Computed values

formula & space group & functional & result & lab value \\
\hline
trigonal N4Y3Zr2 & P-3m1, #164 & derived from r²SCAN and from the RPA on formation and cohesion (on r²SCAN's orbitals) & RPA–DFT formation energy discrepancy 0.096 eV atom⁻¹ & - \\
orthorhombic Bi2Cs2Pd(110) & Cmcm, #63 & r²SCAN & surface energy σ 0.16 J m-2 & - \\
monoclinic AlRb6Sb3 & P21/m, #11 & r²SCAN & cell volume per atom 41.0 Å³/atom & volume 40.44 Å³/atom (diffraction) \\
orthorhombic AgInSeTe & I212121, #24 & HSE & calculated VBM–CBM gap 0.94 eV & - \\
tetragonal Co4Pd3 & I4/mmm, #139 & r²SCAN & bulk modulus B_0 193 GPa & - \\
monoclinic HfN6Ta3 & P21/m, #11 & r²SCAN & formation energy per atom -1.37 eV atom⁻¹ & - \\
cubic MoRe2Ti & Fm-3m, #225 & r²SCAN & bulk modulus B_0 290 GPa & - \\
tetragonal Pt8Ta & I4/mmm, #139 & r²SCAN & shear modulus of elasticity 89 GPa; E 240 GPa & - \\
orthorhombic CoPtTi(101) & Cmcm, #63 & r²SCAN & surface energy σ 2.14 J m-2 & - \\
tetragonal AsBeNaO4 & I-4, #82 & r²SCAN & crystal density 3.37 g cm⁻³; E_coh 4.81 eV atom⁻¹ & - \\
Th3P4-type Nd3S4 & - & r²SCAN & crystal density 5.87 g cm⁻³; decomposition energy (negative if stable) 39 meV atom⁻¹; total DOS at the Fermi energy 0.69 per eV per atom & density 6.02 g/cm³ (x-ray) \\
orthorhombic Ho4NiRh3 & Pmmm, #47 & r²SCAN & shear modulus of elasticity 38 GPa; E 103 GPa & - \\